DFT results

Formula; Symmetry; System; Theory; Calculated E_g^dir [eV]; experimental value
Sr5CaO6; C2/m, monoclinic; -1% (010) biaxial strain; PBEsol; 3.232; -
Pb3GeTeSSe2; C2/m; on the lattice of Pb3SnTeSSe2; HSE06; 0.935; -
ordered Cd0.25Hg0.75S; P-43m, cubic; -3% (110) biaxial strain; HSE06; 0.779; -
In2Ga3P4As; Cm, monoclinic; -; evGW@r2SCAN; 1.890; -
Cd4ZnSTe4; Cm, monoclinic; -; vdW-DF; 0.430; -
KNaSrCaI6; R3, rhombohedral; [11-20] axis strained uniaxially by -2%; HSEsol; 4.948; -
BaSrTi2O6; P4/mmm, tetragonal; +0.8% (001) biaxial strain; HSE06; 3.433; BaSrTi2O6 (alloy, Pm-3m): smallest direct gap 3.96 eV (film, optical transmittance)
Na4SrTe2F2; P4/mmm, tetragonal; pressurized to 2 GPa; r2SCAN+D4; 0.735; -